Computed values

With HSE06+D3, we obtain for nitrogen(IV) oxide (NO2) (space group No. 204) (P = 3 GPa) (remark: without LO-TO splitting) a highest zone-center phonon frequency of 1951 cm⁻¹. In the lab, NO2 (Im-3) at ambient pressure shows a highest zone-centre phonon of 1724 cm⁻¹ (Raman).
Calculations on L12-ordered Pt3Ni with DFT-HSE06 (remark: doubtful: the run may have ended in a false, metastable or unconverged electronic or spin state; without LO-TO splitting) yield a highest zone-center phonon frequency of 201 cm⁻¹.
Calculations on PtSeSO8 (space group Cm) (+1.6% biaxial strain in the (010) plane) with PET-OMat-S+D3(BJ) (machine-learned potential) (remark: without LO-TO splitting) yield a highest zone-center phonon frequency of 1265 cm⁻¹.
Calculations on NaAlSe2 (space group No. 5) (+1.2% [010] uniaxial strain) with DFT-r2SCAN (remark: without LO-TO splitting) yield a highest zone-center phonon frequency of 444 cm⁻¹.